According to HSEsol+SOC, HfZn3 (space group No. 123) has a calculated band-gap energy of 0.00 eV.
According to HISS, PbGeSi6 (space group Cm) has an atomic volume of 22.1 A^3/atom.
At the r2SCAN level, Ti4GaGe (space group No. 123) (on the lattice of V4GaGe) shows a density of states N(E) averaged over approximately EF ± 0.2 eV of 0.601 states/eV per atom, a ħω_p (directional average) of 3.158 eV, an unscreened plasma energy in the basal plane of 3.137 eV, an intraband plasma frequency ωp (E ∥ c) of 3.200 eV, a directionally averaged resistivity–mean free path product of 16.02 10⁻¹⁶ Ω m² and a ρλ figure of merit for basal-plane transport of 16.29 10⁻¹⁶ Ω m².
At the mBEEF level, ordered ScP0.25Sb0.75 (space group No. 65) shows a calculated band-gap energy of 0.00 eV.
According to PBEsol, Ga7NP6 (space group No. 119) has a calculated direct gap Eg,dir of 0.847 eV.
According to PBEsol, Hf2V3Pt (space group No. 166) (-1.5% uniaxial strain along [0001]) has an atomic volume of 15.8 A^3/atom.
At the r2SCAN-L level, TiPdGe (space group No. 189) shows a density of states N(E) averaged over approximately EF ± 0.4 eV of 0.633 states/eV per atom.
At the r2SCAN level, In2MnCdF6 (space group No. 225) (remark: not the ground state) shows a frequency of the lowest Γ-point optical mode (negative values denote imaginary frequencies) of -76.61 1/cm.
At the r2SCAN level, Hf2ZrAlC4 (space group No. 47) shows a cell parameter a of 3.254 Å, a lattice parameter b of 4.625 Å, a unit-cell edge length c of 6.445 Å, a density of 8.957 g/cc and an average nearest-neighbor distance ⟨dNN⟩ of 2.272 Å.
At the HSE06 level, HfZrO (space group No. 156) shows a calculated band-gap energy of 0.00 eV.
According to PBEsol, W2TiCr3 (space group Amm2) has a frequency of the lowest Γ-point optical mode (negative values denote imaginary frequencies) of 152.1 1/cm.
At the PBEsol level, BiSbO4 (space group P1) (remark: doubtful: two programs disagree under PBEsol) shows a hole effective mass mh* harmonically averaged over directions of 3.397 m_e.
At the HSEsol level, CaCu2SiTe4 (space group No. 121) shows an electron effective mass of 0.49 m_e.
According to MACE-MPA-0 (machine-learned potential), MgGa2O4 (space group No. 63) has a frequency of the lowest Γ-point optical mode (negative values denote imaginary frequencies) of 30.06 1/cm.
At the PBEsol level, ordered Mg0.125Cd0.25Zn0.625O (space group No. 156) shows a second-order elastic constant C33 of 208.8 GPa, a second-order elastic constant C44 of 25.92 GPa, a Poisson's ratio (Hill) of 0.382, a polycrystalline P-wave velocity of 5.452 km/s, a shear sound speed (polycrystalline) of 2.385 km/s and a θD from the mean sound velocity of 343.1 K.
According to WC, Cu2CdSnTe2S2 (space group Fmm2) (remark: doubtful: it includes the strain energy of another functional's geometry) has a formation energy from the elements of -0.26 eV per atom.
Measurements on unstrained K2PbSe2O8 (R-3m) find a = 5.706, c = 21.134 Å (298 K, powder X-ray diffraction). At the r2SCAN level, K2PbSe2O8 (space group R-3m) (-2.4% biaxial strain in the (11-20) plane) shows a unit-cell edge length c of 20.64 Å, a density of 4.913 g/cc, an average nearest-neighbor distance ⟨dNN⟩ of 1.860 Å, a smallest first-neighbour distance of oxygen of 1.635 Å, a longest O–neighbour distance in the first coordination sphere of 1.652 Å and a strain component in the direction normal to (11-20) of 2.222 %.
According to rVV10, ordered BiSBr0.5I0.5 (space group No. 25) (remark: doubtful: it relaxed to a cell whose proportions differ from the given one's by over 8%) has a hole effective mass mh* harmonically averaged over directions of 0.496 m_e.
At the PBEsol+DMFT level, Rh2Cu (space group I4/mmm) (on the lattice of Au2Cu) shows a largest paramagnetic-state d-shell local moment at long times of 0.266 μB, a max. d-shell μ_inst of 1.324 μB and a quasiparticle mass enhancement factor m*/mb of 1.326.
At the PBEsol level, Ba2PtSe (space group P4/mmm) shows a calculated band-gap energy of 1.18 eV.
According to PBEsol, ScHfIrCu (space group No. 216) has a formation energy from the elements of -0.62 eV per atom.
At the PBEsol level, Gd3RbK2S6 (space group C2/m) shows a hole effective mass mh* harmonically averaged over directions of 0.489 m_e, a Hill shear modulus of 27.70 GPa, an E_Hill of 68.93 GPa, a largest atomic spin magnetic moment of 6.926 μB, a Poisson's ratio (Hill) of 0.244 and a polycrystalline P-wave velocity of 4.319 km/s.
According to B1WC, HgGaBr4 (space group No. 2) (at 1.5 GPa) has a calculated band-gap energy of 3.36 eV.
At the MACE-MPA-0 (machine-learned potential) level, GaAu2Cu9 (space group No. 164) shows a bulk modulus K of 130 GPa.